{"formula": "SnGeSSe", "sg": "R3m, no. 160", "xc": "r²SCAN+rVV10", "remark": "doubtful", "directional harmonic mean hole mass ⟨1/mh*⟩⁻¹ [m_e]": 0.314}
{"formula": "Rb2CaThO4", "sg": "P2/m", "case": "+3.6% biaxial strain in the (010) plane", "xc": "DFT-r2SCAN", "remark": "without LO-TO splitting", "ω_max(Γ) [cm⁻¹]": 509}
{"formula": "Al2GeTe", "sg": "I-42d", "xc": "optPBE-vdW", "C13 [GPa]": 34.72, "C33 [GPa]": 76.73, "C44 [GPa]": 36.32, "Poisson's ratio from the Hill-averaged bulk and shear moduli": 0.253, "longitudinal wave velocity of the polycrystalline aggregate [km s⁻¹]": 4.767, "transverse elastic wave velocity in the polycrystal [km s⁻¹]": 2.743}
{"formula": "YAgSn", "sg": "F-43m", "xc": "DFT-PBEsol", "ρ_calc [g/cc]": 7.148, "mean distance to the closest neighbouring atom [Å]": 2.877, "a-axis length [Å]": 6.643, "average of the 4 shortest interatomic distances from the Y site [Å]": 2.877}
{"formula": "SnSi₅C₆", "sg": "P3m1, no. 156", "xc": "PET-OMat-S (machine-learned potential)", "GH [GPa]": 155.6, "E_VRH [GPa]": 363.8, "C11 [GPa]": 397.8, "C12 [GPa]": 86.50, "C13 [GPa]": 51.37, "C33 [GPa]": 476.8}
{"formula": "La₂Ge₂Se", "sg": "R3̄m, no. 166", "case": "constrained to the La₂Ge₂Te lattice", "xc": "DFT-HSE06", "DOS within ~0.2 eV of EF [states/eV per atom]": 0.287}
{"formula": "LiAgGa2Te4", "sg": "I-4", "case": "+2.4% uniaxial strain along [110]", "xc": "PET-OMat-S (machine-learned potential)", "remark": "without LO-TO splitting", "ω_max(Γ) [cm⁻¹]": 294}
{"formula": "OsSi4As4", "sg": "P1", "case": "on the lattice of OsSi4P4", "xc": "optB88-vdW", "theoretical band gap [eV]": 1.38}
{"formula": "YAgSe₂", "sg": "P4̄2₁m, no. 113", "xc": "optB88-vdW", "electron band mass [m_e]": 0.31}
{"formula": "Hf₃Ta₃Sn₂", "sg": "R32, no. 155", "xc": "DFT-HSE06", "theoretical band gap [eV]": 0.00}
{"formula": "CaInN", "sg": "P4/nmm, no. 129", "case": "constrained to the SrInN lattice", "xc": "DFT-r2SCAN", "lowest optical phonon frequency at Γ (imaginary shown as negative) [cm⁻¹]": 78.01}
{"formula": "Cd2Pb2SnS5", "sg": "R3m", "xc": "DFT-PBEsol", "V/N [A^3/atom]": 22.8}
{"formula": "Ba₄H₄At₃Cl", "sg": "I4mm, no. 107", "xc": "DFT-r2SCAN", "theoretical band gap [eV]": 3.41}
{"formula": "Hf₃ZrCN₃", "sg": "I4mm, no. 107", "xc": "DFT-PBEsol", "C33 [GPa]": 580.9, "C44 [GPa]": 148.3, "Poisson's ratio from the Hill-averaged bulk and shear moduli": 0.227, "longitudinal wave velocity of the polycrystalline aggregate [km s⁻¹]": 6.522, "transverse elastic wave velocity in the polycrystal [km s⁻¹]": 3.878, "Debye characteristic temperature from elastic data [K]": 562.7}
{"formula": "Sn₂GeSi", "sg": "P3m1, no. 156", "xc": "DFT-HSE06", "remark": "doubtful: it includes the strain energy of another functional's geometry", "formation energy [eV/atom]": 0.14}
{"formula": "NaCl-type InP", "case": "+1% biaxial strain parallel to (110), zero out-of-plane strain", "xc": "DFT-r2SCAN", "theoretical band gap [eV]": 0.00, "measured": "unstrained InP (phase not stated): band gap 1.34 eV (direct, optical)"}
{"formula": "CaHfIr", "sg": "P4/nmm, no. 129", "xc": "DFT-PBEsol", "formation energy [eV/atom]": -0.56}
{"formula": "BaSc3Al8", "sg": "P3m1", "xc": "DFT (LDA)", "remark": "doubtful: it includes the strain energy of another functional's geometry", "formation energy [eV/atom]": -0.34}
{"formula": "Rb2I2BrCl3", "sg": "R3m", "xc": "SG4", "direction-averaged optical dielectric constant": 3.421, "mean long-wavelength refractive index": 1.849, "extraordinary minus ordinary refractive index": 0.504}
{"formula": "MgCu₂GeTe₂Se₂", "sg": "Fmm2, no. 42", "xc": "DFT-PBEsol", "V/N [A^3/atom]": 24.9}
{"formula": "Sr₂LaAgF₈", "sg": "I4/mmm, no. 139", "xc": "DFT-r2SCAN", "V/N [A^3/atom]": 16.1}
{"formula": "TlSb₂O₄Br", "sg": "P4/mmm, no. 123", "xc": "M11", "theoretical band gap [eV]": 6.37}
{"formula": "HfW", "sg": "P2₁/m, no. 11", "case": "constrained to the TiW lattice", "xc": "DFT-r2SCAN", "DOS within ~0.2 eV of EF [states/eV per atom]": 0.829, "mean magnitude of the group velocity on the Fermi surface [10⁵ m/s]": 4.685, "unscreened plasma energy averaged over polarisation directions [eV]": 6.412, "⟨ρλ⟩ (orientational average) [10⁻¹⁶ Ω m²]": 7.127}
{"formula": "SrCa₃Zn₂", "sg": "P4/mmm, no. 123", "xc": "PET-OMAD-S (machine-learned potential)", "formation energy [eV/atom]": -0.14}
{"formula": "Sr₂AgSb", "sg": "R3̄m, no. 166", "xc": "PBEsol+D3(BJ)", "formation energy [eV/atom]": -0.72}
{"formula": "BaCuIn", "sg": "P6̄m2, no. 187", "xc": "DFT (LDA)", "formation energy [eV/atom]": -0.17}
{"formula": "Tl₂BaSn₂Te₄", "sg": "C2/m, no. 12", "case": "+1.5% uniaxial deformation along [010]", "xc": "MACE-MPA-0 (machine-learned potential)", "elastic strain energy [meV per atom]": 0.672, "uniaxial stress σ (positive in tension) [GPa]": 0.370}
{"formula": "ZrTa₂AlC₂", "sg": "P6₃mc, no. 186", "xc": "MACE-MPA-0 (machine-learned potential)", "remark": "without LO-TO splitting", "ω_max(Γ) [cm⁻¹]": 601}
{"formula": "α-Ta₂C", "sg": "P3̄m1, no. 164", "xc": "DFT-r2SCAN", "formation energy [eV/atom]": -0.73, "measured": "formation enthalpy -0.6924 eV/atom (powder, 298 K, torsion-effusion CO equilibrium pressures at 1740-1900 K)"}
{"formula": "Sr₂ZnSeO₆", "sg": "Fm3̄m, no. 225", "xc": "PBEsol+D3(BJ)", "V/N [A^3/atom]": 11.3}
{"formula": "NbNi₆Cd", "sg": "P4/mmm, no. 123", "xc": "DFT-r2SCAN", "lowest optical phonon frequency at Γ (imaginary shown as negative) [cm⁻¹]": 116.3}
{"formula": "Ti₄LiAg", "sg": "P4/mmm, no. 123", "xc": "BEEF-vdW", "formation energy [eV/atom]": 0.06}